α-V2O5 in Pmmn by r2SCAN+rVV10 → elastic shear modulus 40 GPa, E-modulus 102 GPa
UOF$_2$ in P6$_3$/mmc by r2SCAN+rVV10 → theoretical minimum direct band gap 0.59 eV
K4Li6Cd2S7 in I-4m2 by r2SCAN+rVV10 → ΔE$_f$ -1.29 eV atom⁻¹
Fe2(PO4)F3 in P21 by DFT (PBE) → maximum local moment m$_{max}$ 3.58 μ_B, volume magnetization μ$_{0M}$ 0.00 T, magnetic energy difference ΔE = E$_{other}$ − E$_{FM}$ (lowest-energy other order) -106 meV per magnetic atom
cesium gold oxide CsAuO$_2$ in C2/c by hybrid DFT (HSE06) → theoretical minimum direct band gap 3.57 eV
cesium silver bromide CsAgBr$_2$ in Cmcm by r2SCAN+rVV10 → atomic volume 33.0 Å³/atom [measured: volume 33.86 Å³/atom (diffraction)]
lanthanum rhodium silicide LaRh$_3$Si$_2$ in P6/mmm by DFT (r2SCAN) → atomic volume 16.6 Å³/atom
LiBC$_2$ in C2 by DFT (r2SCAN) → atomic volume 8.2 Å³/atom
lithium iron arsenide LiFeAs in P4/nmm by hybrid DFT (HSE06) → theoretical energy band gap 0.64 eV
Zn2GeSe4 in I-42m by HSE06 with spin-orbit coupling → E$_g$,dir − E$_g$ (HSE06+SOC) 0.00 eV, SOC-induced band gap narrowing (HSE06) 0.13 eV
nickel rhodium palladium hydride Ni$_8$Rh$_3$Pd$_2$H$_5$ in C2/m by DFT (r2SCAN) → ρ$_{calc}$ 9.70 g/cc, energy above the lowest-energy combination of other phases 100 meV atom⁻¹, E$_{coh}$ per atom 4.01 eV atom⁻¹, DOS at the Fermi level 0.83 per eV per atom
Si9Sb in P2/m by r2SCAN+rVV10 → atomic volume 21.3 Å³/atom